Computed values

compound & space group & case & theory & remark & result & observed \\
\hline
strontium dioxide & #71 & uniaxial strain ε = +2% along [100] & r²SCAN & - & elastic strain energy 1.563 meV per atom; σ (uniaxial, tension positive) 1.718 GPa & - \\
IrCaN & #131 & - & PET-OMAD-S (machine-learned potential) & doubtful: it relaxed to a cell whose proportions differ from the given one's by over 8% & lowest q = 0 optical phonon frequency ν$_{opt}$ (minus sign if imaginary) 60.40 cm-1 & - \\
SnPb$_{3}$O$_{6}$ & #148 & uniaxial strain ε = +2% along [11-20] & r²SCAN & - & cell volume per atom 14.5 Å^3/atom & - \\
In4AlAs2Sb3 & Cm & - & HSE & - & E$_{form}$ -0.28 eV/atom & - \\
Zn$_{3}$CaSSe$_{3}$ & #156 & - & GGA-PBEsol & without LO-TO splitting & highest-frequency Γ mode without LO–TO splitting 320 cm-1 & - \\
Ag$_{2}$BaSiS$_{3}$Se & #1 & - & GGA-PBEsol & - & cell volume per atom 22.9 Å^3/atom & - \\
InTiLa$_{2}$O$_{6}$ & #148 & - & MS-PBEl & - & net spin moment 0.10 μB/atom & - \\
Cd$_{5}$S$_{3}$Se$_{2}$ & #119 & uniaxial strain ε = +1% along [001] & Stillinger-Weber (force field) & - & lowest q = 0 optical phonon frequency ν$_{opt}$ (minus sign if imaginary) 61.69 cm-1 & - \\
SiSeH$_{2}$ & #8 & same cell size and shape as SiSH$_{2}$ & HSE & - & computed energy band gap 2.07 eV & - \\
Al$_{4}$CN$_{2}$O & #121 & at p = 3 GPa & GGA-PBEsol & without LO-TO splitting & highest-frequency Γ mode without LO–TO splitting 833 cm-1 & - \\
Pd$_{2}$CaAsP$_{3}$ & #44 & (001) biaxial strain, ε = +2.4% & r²SCAN & - & computed energy band gap 0.00 eV & - \\
Ba2VS2Se2 & I4/mmm & - & HSE & - & net spin moment 0.14 μB/atom & - \\
Mg2Al2S2Se3 & P-3m1 & -1.5% uniaxial strain along [1-100] & r2SCAN0 & - & computed energy band gap 3.24 eV & - \\
V2SSe2Te & P3m1 & - & HSE & - & computed energy band gap 0.00 eV & - \\
fluorite-type PtSn2 & Fm-3m & -2.4% biaxial strain in the (110) plane & r²SCAN & - & density ρ 10.74 g/cc; mean nearest-neighbour distance 2.760 Å; shortest Pt nearest-neighbour distance 2.760 Å; maximum first-shell Pt–neighbour separation r$_{max}$ 2.824 Å; lattice strain perpendicular to the (110) planes 2.996 % & - \\
V$_{3}$Sb & #223 & same cell size and shape as V$_{3}$Ge & GAM & - & lowest q = 0 optical phonon frequency ν$_{opt}$ (minus sign if imaginary) 148.9 cm-1 & - \\
kesterite copper zinc tin selenide & #82 & at p = 1.5 GPa & HISS+SOC & - & computed energy band gap 1.14 eV & Cu2ZnSnSe4 (tetragonal (kesterite or stannite), I-4) at ambient pressure: band gap 0.93 eV (300 K, spectroscopic ellipsometry) \\
BaZrF6 & Cmme & +3% biaxial strain in the (001) plane, other dimensions held & mBEEF & - & elastic strain energy 13.13 meV per atom; mean in-plane stress (negative in compression) 4.673 GPa & - \\
Bi$_{3}$YO$_{4}$Se$_{2}$ & #38 & - & r2SCAN+rVV10 & - & computed energy band gap 1.87 eV & - \\
Ga$_{6}$CuZn$_{2}$Ti$_{3}$ & #12 & - & r2SCAN+D3(BJ)-ATM & - & average DOS within approximately ±0.4 eV of the Fermi level 0.300 states/eV per atom & - \\
indium(II) sulfide & #12 & - & AFQMC & - & energy of cohesion 3.501 eV/atom & - \\
ZrHf$_{2}$Se$_{2}$Te$_{4}$ & #156 & - & HSE06+D3(BJ) & - & elastic stiffness coefficient c$_{33}$ 62.57 GPa; elastic stiffness coefficient c$_{44}$ 23.28 GPa; Hill-averaged Poisson ratio 0.184 & - \\
AuSbSe$_{2}$ & #166 & - & GGA-PBEsol & doubtful: the gap is so narrow that the bands may be crossed or inverted & computed energy band gap 0.11 eV & - \\
GaPt$_{3}$ & #221 & same cell size and shape as Pt$_{3}$Pb & BEEF-vdW & - & average DOS within approximately ±0.2 eV of the Fermi level 0.935 states/eV per atom; mean Fermi velocity ⟨v$_{F}$⟩ 2.882 10⁵ m/s & - \\
GaInCd$_{3}$MgCa$_{6}$ & #107 & - & GGA-PBEsol & - & average DOS within approximately ±0.4 eV of the Fermi level 0.609 states/eV per atom; highest Γ-point phonon frequency of the simulation cell 207.0 cm-1; energy of mixing ΔE$_{mix}$ (reference states: Ca$_{6}$MgCd$_{3}$Ga$_{2}$ and Ca$_{6}$MgCd$_{3}$In$_{2}$, both in space group I4mm) 5.046 meV per atom & - \\
caesium bromide & #194 & - & GGA-PBEsol & - & orientationally averaged electronic relative permittivity ε$_{r}$,∞ 2.683; zero-frequency electronic refractive index (directional average) 1.638; n$_{e}$ − n$_{o}$ 0.040 & CsBr (Pm-3m): electronic permittivity 2.78; CsBr (phase not stated): refractive index 1.698 (at 589 nm, 8-coordinate polymorph) \\
CoTiSi & #186 & - & GGA-PBEsol & - & cell volume per atom 12.9 Å^3/atom & - \\
LaAgGa2Al & I-4m2 & - & LDA & - & cell volume per atom 19.4 Å^3/atom & - \\
Mg3CdS4 & P-43m & -2.25% uniaxial strain along [001] & LDA & - & cell volume per atom 22.7 Å^3/atom & - \\
SnSb2S2Te2 & R3m & +2.4% uniaxial strain along [1-100] & r2SCAN+rVV10 & - & cell volume per atom 28.6 Å^3/atom & - \\
WTa$_{2}$SiC$_{4}$ & #156 & (0001) biaxial strain, ε = +1.6% & GGA-PBEsol & - & lowest q = 0 optical phonon frequency ν$_{opt}$ (minus sign if imaginary) 54.81 cm-1 & - \\
BiCaTe$_{3}$ & #12 & - & vdW-DF3-opt2 & - & computed energy band gap 0.31 eV & - \\